PBE predicts that a (110)-oriented film of InP (indium phosphide) (about 8 Å thick, with As for the outermost P) has an electron affinity of 3.89 eV. In the lab, WS2 (R3m) shows an electron affinity of 3.62 eV (film, 1 layer, inverse photoemission with UPS). PBE+D3(BJ) gives a 2D sheet of WS₂ (tungsten sulfide) in No. 194 (4 layers) an electron affinity of 4.02 eV. HSE06@PBE predicts that a (110) film of LiAlF4 (about 9 Å thick) has an electron affinity of 2.57 eV. r2SCAN predicts that a (100)-oriented ordered PdTe₀.₅Se₁.₅ surface in No. 4 (6.1 Å film) has an electron affinity of 4.38 eV. HSE06 predicts that Te substituting for S in a sheet of Hf3Se5S (1 in 4) has an electron affinity of 4.80 eV. HSE06@PBE gives a (110)-oriented film of AlP (aluminum phosphide) (about 12 Å thick, with N for the outermost P) an electron affinity of 3.95 eV. PBEsol predicts that a (101̄0)-oriented Pb₃SeTe₂ surface in No. 164 (3.9 Å film) has an electron affinity of 4.04 eV. HSE06 predicts that the (001) surface of CdSb in Pbca (4.3 Å film) has an electron affinity of 3.36 eV. rSCAN predicts that a 2D sheet of PbTiBr₆ (lead titanium bromide) in No. 146 (1 layer) has an electron affinity of 5.44 eV. revTPSS gives a neutral Se vacancy (next to 3 Bi and 3 Sb) in a sheet of BiSbSe3 (35-atom cell) (remark: doubtful) an electron affinity of 4.70 eV. In experiments on HfO2 (phase not stated), the electron affinity is 2.5 eV. HSE06@PBE gives a (001)-oriented OI-HfO₂ surface (10.1 Å film) an electron affinity of 3.31 eV. LAK predicts that a (100)-oriented ordered Cd₀.₈Hg₀.₂S surface in No. 119 (8.4 Å film) has an electron affinity of 4.42 eV. HSE06 predicts that a 2D sheet of Al₄Te₂SeS (remark: doubtful) has an electron affinity of 3.51 eV. PBE0@PBE gives a 2D sheet of BiSbI₆ an electron affinity of 3.52 eV. Measurements on the (110) surface of GaP (F-43m) find an electron affinity of 3.74 eV ((110) face, photoemission ionisation energy less the band gap). rSCAN gives a (110)-oriented zinc-blende GaP surface (5.8 Å film) an electron affinity of 5.02 eV. HSEsol predicts that a (010)-oriented ordered Sc₀.₈Al₀.₂N surface in No. 71 (8.9 Å film) has an electron affinity of 2.85 eV. HSE06@PBE predicts that a (112̄0) slab of In₂AlSb₃ (indium aluminum antimonide) in No. 156 (6.8 Å film) has an electron affinity of 4.41 eV. PBEsol predicts that a (112̄0) slab of CsLiS (cesium lithium sulfide) in No. 194 (4.3 Å film) has an electron affinity of 1.38 eV. LDA gives a (110) film of MgO (about 7 Å thick) an electron affinity of 2.67 eV. PBE predicts that a (100) slab of Cs₅Sr₂BiSb₂ (cesium strontium bismuth antimonide) in No. 107 (12.0 Å film) has an electron affinity of 2.02 eV. PBE predicts that a sheet of InI has an electron affinity of 2.74 eV. LDA gives a (101̄0)-oriented wurtzite BP surface (13.8 Å film) an electron affinity of 4.71 eV. HSE03 gives a 2D sheet of TlH (thallium hydride) an electron affinity of 3.94 eV. PBEsol+D3(BJ) gives a (0001)-oriented ilmenite-type ZnSnO₃ surface (9.4 Å film) an electron affinity of 4.62 eV. In experiments on Bi2Te3 (R-3m), the electron affinity is 5.2 eV. PBEsol0 gives a 2D sheet of Bi₂Te₃ (bismuth telluride) in No. 166 (2 layers) an electron affinity of 4.17 eV. HSE06@PBE gives a (112̄0)-oriented ordered CdS₀.₅Se₀.₅ surface in No. 156 (6.3 Å film) an electron affinity of 3.79 eV. LDA gives the (11-20) surface of CuPt-ordered Ga2AsSb in R3m (6.4 Å film) an electron affinity of 4.75 eV. PBE gives a (112̄0) slab of KTiS₂ (potassium titanium sulfide) in No. 166 (5.5 Å film) an electron affinity of 3.07 eV. LDA predicts that a 2D sheet of ordered GeS₀.₅Se₀.₅ in No. 26 (2 layers) (remark: doubtful) has an electron affinity of 3.91 eV. HSE06@PBE predicts that a 2D sheet of ZrS₂ (zirconium sulfide) in No. 164 (2 layers) has an electron affinity of 4.91 eV. PBEsol predicts that a (010) slab of GaAl₂As₃ (gallium aluminum arsenide) in No. 44 (18.1 Å film) has an electron affinity of 4.32 eV. PBE+D3 gives a (001) slab of CuP₂ (copper phosphide) in No. 14 (13.9 Å film) an electron affinity of 5.12 eV.